DFT results

Crystal; Space group; System; Functional; Remark; Highest zone-center phonon frequency [cm-1]; expt.
chalcopyrite CuGaSe2; I-42d; -; PET-OMat-S (machine-learned potential); without LO-TO splitting; 230; highest zone-centre phonon = 257 cm⁻¹ (polarised infrared reflectivity)
orthorhombic C3Si; Pmma; -; DFT-LDA; without LO-TO splitting; 1131; -
trigonal Sn4ZrS9Te; P3m1; -; HSE06+D3(BJ); without LO-TO splitting; 371; -
orthorhombic ScRhPdCu; Pmmm; -; PET-OMat-S (machine-learned potential); without LO-TO splitting; 231; -
In5GaAs3Bi3; P3m1; -; PET-MAD-S 1.6 (machine-learned potential); without LO-TO splitting; 244; -
CsTlIn2Cl4; P2/m; -; AM05; without LO-TO splitting; 154; -
cubic Ag3SO4F; P-43m; -2% uniaxial strain along [110]; SevenNet-l3i5 (machine-learned potential); without LO-TO splitting; 959; -
hexagonal Gd2O3; -; -1.2% biaxial strain in the (10-10) plane; hybrid DFT (HSE06); without LO-TO splitting; 485; unstrained Gd2O3 (Ia-3): highest zone-centre phonon = 569 cm⁻¹ (powder, Raman)
cubic Mn2RuSn; F-43m; -1.5% biaxial strain in the (111) plane; DFT (PBEsol); "doubtful; without LO-TO splitting"; 260; -
tetragonal YCu3Ge; P4mm; -; DFT (PBEsol); without LO-TO splitting; 273; -
hexagonal Nb2PbC; P6_3/mmc; -; HSE12; without LO-TO splitting; 655; -
Ruddlesden-Popper Sr2TiO4; I4/mmm; -; DFT (r2SCAN); without LO-TO splitting; 565; highest zone-centre phonon = 578 cm⁻¹ (powder, Raman)
cubic LiHfIrGe; F-43m; +4.5% shear strain between [001] and [110]; DFT (r2SCAN); without LO-TO splitting; 423; -
Ga6PAs5; C222; -; GFN1-xTB (tight binding); without LO-TO splitting; 301; -
tetragonal Ta5V; P4/mmm; +3% uniaxial strain along [110]; DFT (PBEsol); without LO-TO splitting; 210; -
ZrRuAuZn; I-4m2; -; DFT (PBEsol); without LO-TO splitting; 219; -